First-principles data

At the r2SCAN level, rhombohedral HgS [R3m] shows a V/N of 26.1 A^3/atom. Measurements on HgS (F-43m) find a volume of 25.05 Å³/atom (diffraction).